DFT results

Crystal, Space group, System, experimental value, Method, Remark, Result
WTiC, P3m1, "(11-20) facet, 4.5 Å thick film", -, LDA, -, calculated band gap 0.00 eV
MnPd2Li, Fm-3m, "(110) surface, 4.3 Å film", -, GGA-PBEsol, -, mean distance to the nearest neighbour 2.598 Å; distance between the film's outermost nuclei 2.857 Å; shortest distance between two atoms 2.563 Å
VZrB4, Immm, -, -, r²SCAN, doubtful: it includes the strain energy of another functional's geometry, formation energy -0.81 eV/atom
magnesium scandium sulfide, I41/amd, "lead dopant on a scandium site (Pb_Sc), 1 of 8 replaced", "undoped MgSc2S4 (Fd-3m): band gap 3.0 eV (powder, 300 K, optical)", GGA-PBE, -, calculated widest gap near the Fermi level 0.622 eV; calculated gap between filled and empty levels 0.000 eV